When AlIn5P3As3 (No. 6) is calculated with PBEsol, the electron effective mass is 0.03 m_e.
We ran HSEsol on a thin film exposing the (100) face of In2NP (thickness ≈ 8 Å, indices referred to the ordered cell, As substituted for the outermost P) and found that its ionization potential is 5.78 eV.
When AgSe3 (No. 229) is calculated with revPBE+D3(BJ), the shear modulus (Hill average) is 25.93 GPa, the Young's modulus (Hill average) is 70.41 GPa, the elastic constant C11 is 137.2 GPa, the elastic constant C12 is 55.01 GPa, the elastic constant C44 is 18.89 GPa and the highest zone-centre vibration of the computed cell is 181.2 cm⁻¹.
We ran PBEsol on the (11-20) Sn2GePb surface (No. 156) (4.5 Å thick) and found that its ionization potential is 4.41 eV.
When an isolated sheet of ZrSn2Se3S3 is calculated with PBEsol (remark: doubtful), the electron affinity is 5.68 eV.
When a neutral vacancy on the O sublattice (site 2 of 12) in Li4Nb3Mn3Te2O16 (No. 8) (28-atom supercell) is calculated with PBE (remark: not the ground state; doubtful: the moment doesn't fit the electron count, so bands are partly filled on this k-mesh), the net spin moment of the cell is 14.46 μB and the largest spin moment on one atom is 3.979 μB.
When β-Y2Si2O7 (C2/m) is calculated with MACE-MPA-0 (machine-learned potential), the volume is 13.5 Å³/atom. In the lab, it shows a volume of 12.91 Å³/atom (100 K, diffraction).
We ran PBEsol on the (010) Sn2Sb2SeTe4 surface (No. 8) (12.2 Å thick) and found that its mean distance to the nearest neighbour is 2.839 Å, its distance between the film's outermost nuclei is 9.999 Å and its shortest distance between two atoms is 2.695 Å.